Computed values

- MgCdZnMoO6 (R3): SevenNet-l3i5 (machine-learned potential) elastic stiffness coefficient c44 45.29 GPa, Poisson's ratio from the Hill-averaged bulk and shear moduli 0.315, longitudinal sound velocity vl (polycrystalline) 5.880 km s⁻¹, polycrystalline transverse sound velocity 3.058 km s⁻¹, ΘD (elastic) 448.1 K
- Mo5Pt2W (No. 115): PBEsol elastic stiffness coefficient c44 56.78 GPa, Poisson's ratio from the Hill-averaged bulk and shear moduli 0.354, longitudinal sound velocity vl (polycrystalline) 5.433 km s⁻¹, polycrystalline transverse sound velocity 2.585 km s⁻¹, ΘD (elastic) 349.0 K
- CdCsNaS2 (No. 156): PET-MAD-S 1.6 (machine-learned potential) elastic stiffness coefficient c44 19.33 GPa, Poisson's ratio from the Hill-averaged bulk and shear moduli 0.272, longitudinal sound velocity vl (polycrystalline) 3.651 km s⁻¹, polycrystalline transverse sound velocity 2.044 km s⁻¹, ΘD (elastic) 222.0 K
- Sc2In2AlN5 (R-3m): PET-OMAD-S (machine-learned potential) elastic stiffness coefficient c44 97.61 GPa, Poisson's ratio from the Hill-averaged bulk and shear moduli 0.258, longitudinal sound velocity vl (polycrystalline) 7.455 km s⁻¹, polycrystalline transverse sound velocity 4.260 km s⁻¹, ΘD (elastic) 630.9 K
- NbAu2Zn3 (P4/mmm): PET-OMat-S (machine-learned potential) elastic stiffness coefficient c44 56.55 GPa, Poisson's ratio from the Hill-averaged bulk and shear moduli 0.360, longitudinal sound velocity vl (polycrystalline) 3.842 km s⁻¹, polycrystalline transverse sound velocity 1.798 km s⁻¹, ΘD (elastic) 238.1 K
- Cu3Ir (No. 194): MACE-MPA-0 (machine-learned potential) elastic stiffness coefficient c44 39.48 GPa, Poisson's ratio from the Hill-averaged bulk and shear moduli 0.365, longitudinal sound velocity vl (polycrystalline) 4.311 km s⁻¹, polycrystalline transverse sound velocity 1.988 km s⁻¹, ΘD (elastic) 286.3 K
- AuCoPd2 (No. 123): PET-OMat-S (machine-learned potential) elastic stiffness coefficient c44 68.97 GPa, Poisson's ratio from the Hill-averaged bulk and shear moduli 0.348, longitudinal sound velocity vl (polycrystalline) 4.180 km s⁻¹, polycrystalline transverse sound velocity 2.018 km s⁻¹, ΘD (elastic) 274.1 K
- MnCoSi4 (P4/mmm): MACE-MPA-0 (machine-learned potential) elastic stiffness coefficient c44 103.8 GPa, Poisson's ratio from the Hill-averaged bulk and shear moduli 0.275, longitudinal sound velocity vl (polycrystalline) 7.677 km s⁻¹, polycrystalline transverse sound velocity 4.279 km s⁻¹, ΘD (elastic) 606.9 K
- AlCsSi (No. 187): PET-OMAD-S (machine-learned potential) elastic stiffness coefficient c44 10.78 GPa, Poisson's ratio from the Hill-averaged bulk and shear moduli 0.232, longitudinal sound velocity vl (polycrystalline) 4.105 km s⁻¹, polycrystalline transverse sound velocity 2.425 km s⁻¹, ΘD (elastic) 252.8 K
- Al7P6Sb (R3m): SevenNet-l3i5 (machine-learned potential) elastic stiffness coefficient c44 31.46 GPa, Poisson's ratio from the Hill-averaged bulk and shear moduli 0.291, empirical Vickers hardness estimate 5.442 GPa, longitudinal sound velocity vl (polycrystalline) 6.750 km s⁻¹, polycrystalline transverse sound velocity 3.664 km s⁻¹, ΘD (elastic) 434.8 K
- LiOsSiTa (No. 216): PBEsol elastic stiffness coefficient c44 144.3 GPa, Poisson's ratio from the Hill-averaged bulk and shear moduli 0.295, longitudinal sound velocity vl (polycrystalline) 5.333 km s⁻¹, polycrystalline transverse sound velocity 2.876 km s⁻¹, ΘD (elastic) 400.2 K
- Al2TiW5 (No. 115): PET-OMAD-S (machine-learned potential) elastic stiffness coefficient c44 91.69 GPa, Poisson's ratio from the Hill-averaged bulk and shear moduli 0.288, longitudinal sound velocity vl (polycrystalline) 5.123 km s⁻¹, polycrystalline transverse sound velocity 2.794 km s⁻¹, ΘD (elastic) 374.3 K
- NbNi2Ga (P4/mmm): SevenNet-0 (machine-learned potential) elastic stiffness coefficient c44 66.64 GPa, Poisson's ratio from the Hill-averaged bulk and shear moduli 0.393, longitudinal sound velocity vl (polycrystalline) 4.904 km s⁻¹, polycrystalline transverse sound velocity 2.061 km s⁻¹, ΘD (elastic) 293.9 K; vs experiment: NbNi2Ga (Fm-3m): Debye temperature = 240 K (calorimetric, low-temperature specific heat)
- As2HfNiSr (No. 119): PET-OMat-S (machine-learned potential) elastic stiffness coefficient c44 15.69 GPa, Poisson's ratio from the Hill-averaged bulk and shear moduli 0.339, longitudinal sound velocity vl (polycrystalline) 3.659 km s⁻¹, polycrystalline transverse sound velocity 1.806 km s⁻¹, ΘD (elastic) 215.8 K
- LiTaO2 (P63/mmc): PET-OMAD-S (machine-learned potential) elastic stiffness coefficient c44 61.47 GPa, Poisson's ratio from the Hill-averaged bulk and shear moduli 0.194, longitudinal sound velocity vl (polycrystalline) 5.584 km s⁻¹, polycrystalline transverse sound velocity 3.441 km s⁻¹, ΘD (elastic) 536.0 K
- CaMgPd2Zn (No. 119): PET-MAD-S 1.6 (machine-learned potential) elastic stiffness coefficient c44 26.00 GPa, Poisson's ratio from the Hill-averaged bulk and shear moduli 0.352, longitudinal sound velocity vl (polycrystalline) 4.175 km s⁻¹, polycrystalline transverse sound velocity 1.997 km s⁻¹, ΘD (elastic) 248.3 K